Within HSEsol, MnSO4 (space group Cmcm, no. 63) (-1.2% (001) biaxial strain) is found to have a largest spin moment on one atom of 4.626 μB. Experimentally, unstrained MnSO4 (Cmcm) has an ordered moment of 4.8 μB (for Mn, 4.2 K, neutron powder diffraction). VPt2SSe5 (space group P3m1, no. 156) (spin-polarized, FM) was studied in mBEEF, where its magnetic moment equals 0.14 μB per atom. FeRhF5 (space group C2/c, no. 15) was studied in r2SCAN meta-GGA, where its magnetic moment equals 0.00 μB per atom. IrGe (space group P2_13, no. 198) was studied in MS1, where its formation energy equals -0.18 eV per atom. When IrGe (Pnma) is measured, the formation enthalpy is -66.2 kJ/mol, or -0.343 eV per atom (by direct synthesis calorimetry).